Simulation summary

Formula, Symmetry, Case, Method, Remark, Result, experiment
cubic Ti3ZrC4, "Pm-3m, no. 221", -, MS2, doubtful: it includes the strain energy of another functional's geometry, alloy formation enthalpy from the Fm-3m parent compounds ZrC and TiC 84.72 meV atom⁻¹, -
tetragonal AlB2As3, "I-4m2, no. 119", -, HSE06@PBE, -, computed Eg 1.3 eV, -
tetragonal NiRu, "P4/mmm, no. 123", -, PW91, -, "electronic density of states near the Fermi level (within about 0.2 eV) 1.345 states/eV per atom; orientationally averaged unscreened plasma frequency 7.556 eV; bare in-plane plasma frequency ωp,ab 7.733 eV; intraband plasma energy for polarisation parallel to the c axis 7.187 eV; ρ0λ averaged over transport directions 4.364 10⁻¹⁶ Ω m²; basal-plane ρλ 4.325 10⁻¹⁶ Ω m²", -
rhombohedral InNaS2, "R-3m, no. 166", -, DFT-PBEsol, -, volume 21 Å3/atom, volume 20.76 Å³/atom (diffraction)
Al, Fm-3m, at 6 GPa, DFT-r2SCAN, -, volume 15 Å3/atom, Al (Fm-3m) at ambient pressure: volume 16.60 Å³/atom (diffraction)
K2PtCl6-type ZrRb2Cl6, -, on the lattice of Rb2TiCl6, WC, -, directionally averaged hole effective mass (harmonic mean) 1.661 m₀, -
BeTe, F-43m, -, HSEsol, -, computed Eg 2.5 eV, band gap 2.7 eV (zincblende)
kotulskite (PdTe), "P6_3/mmc, no. 194", -, DFT-PBEsol, without LO-TO splitting, highest phonon wavenumber at q = 0 (without LO–TO splitting) 185 cm⁻¹, -